Relaxed structures from a DFT study of 2H-MoTe2 (P63/mmc) with O on 2.08% of the Te sites (5.4×10²⁰ cm⁻³); bulk layered crystal, periodic array of neutral dopants, at the undoped r2SCAN+rVV10 lattice

They can include metastable forms, forms that only their symmetry keeps from distorting, and reference structures, such as a clean host or a free molecule. Many lattices were held, and may come from another functional.

A doped cell (24 Mo, 1 O and 47 Te atoms), relaxed in r2SCAN+rVV10 on the undoped crystal's lattice:
72
Lattice="0 12.2706 0 -10.6266 6.1353 0 0 0 14.1809" pbc="T T T"
Te -3.543 4.087 1.759
Te 0 4.1 1.758
Te -8.844 7.147 1.758
Te -5.311 7.155 1.761
Te -1.772 7.155 1.761
Te -7.084 10.222 1.759
Te -3.543 10.219 1.761
Te 0 10.22 1.759
Te -8.854 13.29 1.761
Te -5.315 13.29 1.761
Te -1.782 13.282 1.758
Te -7.084 16.355 1.761
Mo 0 2.041 3.534
Mo -5.313 5.108 3.557
Mo -1.772 5.109 3.558
Mo -7.084 8.177 3.558
Mo -3.542 8.176 3.56
Mo 0 8.177 3.557
Mo -8.854 11.244 3.558
Mo -5.314 11.243 3.557
Mo -1.771 11.243 3.557
Mo -7.084 14.311 3.56
Mo -3.542 14.313 3.557
Mo -8.856 17.378 3.557
Te -1.76 1.025 5.345
Te 0 4.073 5.346
Te -8.867 7.16 5.346
Te -3.54 4.085 5.355
Te -5.315 7.154 5.355
Te -1.77 7.152 5.355
Te -7.086 10.22 5.355
Te -3.541 10.223 5.355
Te 0 10.224 5.354
Te -8.856 13.287 5.355
Te -5.311 13.289 5.355
Te -7.086 16.359 5.355
Te -5.291 5.103 8.808
Te -3.539 8.181 8.824
Te -5.328 11.239 8.808
Te -10.623 14.338 8.809
Te -7.081 14.317 8.825
Te -3.429 2.03 8.851
Te -1.699 5.028 8.852
Te -8.892 5.217 8.851
Te -7.189 8.165 8.852
Te -8.92 11.163 8.851
Te -1.727 11.352 8.852
O -10.623 8.183 9.727
Mo -7.07 4.118 10.609
Mo -3.526 4.084 10.626
Mo -5.326 7.136 10.609
Mo -1.74 7.156 10.609
Mo -7.093 10.22 10.625
Mo -3.55 10.252 10.608
Mo -8.88 13.291 10.609
Mo -5.292 13.272 10.608
Mo -10.623 16.377 10.626
Mo -1.582 1.132 10.69
Mo -9.039 7.267 10.688
Mo -10.623 10.012 10.689
Te -8.847 5.147 12.405
Te -5.303 5.11 12.419
Te -1.737 5.103 12.405
Te -7.106 8.161 12.405
Te -3.539 8.182 12.385
Te -8.881 11.238 12.405
Te -5.316 11.246 12.418
Te -1.772 11.281 12.405
Te -10.623 14.324 12.418
Te -7.08 14.317 12.385
Te -3.514 14.297 12.406
Te -10.623 8.182 12.722
